DFT results

formula	space group	system	method	remark	result	experiment
sellaite (magnesium fluoride)	-	-	BLYP	the highest polar mode's	zone-center TO phonon frequency 416 cm-1	-
AsI₃ (arsenic triiodide)	R-3, rhombohedral	after r2SCAN+rVV10 structural relaxation	PBE0	-	calculated bandgap energy 3.48 eV	band gap = 2.54 eV (single crystal, linear extrapolation to 0 K)
Zr2Co	I4/mcm	-	PBE	-	E_form -0.27 eV/atom	formation enthalpy = -79.19 kJ/mol (298 K, direct synthesis calorimetry)
L12 ScRh₃	-	-	HSEsol	-	cell volume per atom 14.2 Å3/atom	volume = 14.81 Å³/atom (diffraction)
Cr₂O₃ (chromia)	R-3c, rhombohedral	-	r2SCANh	-	B_0 242 GPa	bulk modulus = 231 GPa (eskolaite, isothermal, high-pressure XRD)
AlB2-type hafnium diboride	-	-	MACE-MPA-0 (a learned potential that was trained on PBE), at its own relaxed structure and not DFT's	-	cell volume per atom 10.0 Å3/atom	volume = 9.90 Å³/atom (diffraction)
NiB (nickel monoboride)	Cmcm, orthorhombic	-	PBEsol	-	lattice constant a 2.890 Å; b lattice parameter 7.307 Å; lattice parameter c 2.970 Å	a = 2.93 Å (oC8, on the paper's own axes)
wurtzite CdSe	P63mc	on the r2SCAN+rVV10 structure	HSE06, changed by as much as spin-orbit coupling changes the semilocal one	-	calculated bandgap energy 1.47 eV	band gap = 1.75 eV (wurtzite, 298 K)
B2 TiOs	-	-	vdW-DF-cx	-	cell volume per atom 14.4 Å3/atom	volume = 14.47 Å³/atom (diffraction)
antifluorite diberyllium boride	-	-	r2SCAN	-	C33 271 GPa; C44 143 GPa; C66 143 GPa	-
pyrochlore La2Hf2O7	Fd-3m	-	BLYP	without LO-TO splitting	ω_max(Γ) 714 cm-1	highest zone-centre phonon = 755 cm⁻¹ (pyrochlore, powder, highest Raman-active mode, F2g, Raman spectroscopy)
Gd4GaSbS9	Aea2	-	vdW-DF3-opt2	-	lattice constant a 13.546 Å; b lattice parameter 13.846 Å; lattice parameter c 14.064 Å	a = 13.573, b = 13.896, c = 14.098 Å (293 K, diffraction, on the paper's own axes)
A15 V3Ge	Pm-3n	-	r2SCAN	-	E_form -0.38 eV/atom	formation enthalpy = -141.2 kJ/mol (cubic, 298 K)
ceria (CeO2)	Fm-3m	-	r2SCAN0	-	cell volume per atom 13.0 Å3/atom	volume = 13.18 Å³/atom (298 K, diffraction)
BaHgSe2	Pmc21	-	PBE0	-	calculated direct band gap 2.27 eV	band gap = 1.56 eV (optical diffuse reflectance spectroscopy)
MoF₅ (molybdenum pentafluoride)	C2/m, monoclinic	-	r2SCAN	-	cohesive energy per atom 4.33 eV/atom	-
delafossite AgInO2	R-3m	-	PBE0	-	cell volume per atom 14.8 Å3/atom	volume = 14.63 Å³/atom (diffraction)
hcp Tm	P63/mmc	-	LAK	-	lattice constant a 3.574 Å; lattice parameter c 5.778 Å	a = 3.54, c = 5.55 Å (hcp, 298 K)
ThMn12-type titanium beryllide	-	-	optB88-vdW	-	G_iso 132 GPa; polycrystalline Young's modulus E 295 GPa; polycrystalline Poisson's ratio ν 0.113; C11 349 GPa; C12 2.9 GPa; C13 35.6 GPa	shear modulus = 128 GPa (D2b), Young's modulus = 294.9 GPa (polycrystal, nanoindentation), Poisson's ratio = 0.099 (D2b)
seligmannite PbCuAsS₃	-	r2SCAN-optimized structure	DD-r2SCANH with spin-orbit coupling	-	calculated direct band gap 1.32 eV	band gap = 1.33 eV (295 K)
tetragonal thallium indium diselenide	I4/mcm, tetragonal	after r2SCAN+rVV10 structural relaxation	G₀W₀@r2SCAN	-	calculated direct band gap 1.58 eV	smallest direct gap = 1.36 eV (TlSe type, single crystal, forbidden direct transition fit, optical absorption)
LuAu₂	I4/mmm, tetragonal	-	revPBE	-	lattice constant a 3.713 Å; lattice parameter c 9.043 Å	a = 3.623, c = 8.875 Å (MoSi2 type)
hcp zirconium	-	-	r2SCAN	-	C33 169 GPa; C44 33.8 GPa; C66 45.4 GPa	C33 = 164.9 GPa (α, single crystal), C44 = 32 GPa (hexagonal, single crystal, 293 K), C66 = 35.3 GPa (α, single crystal, 298 K)
BiCu₃O₂(SeO₃)₂Cl francisite	-	-	r2SCAN+D3	-	calculated direct band gap 1.24 eV	-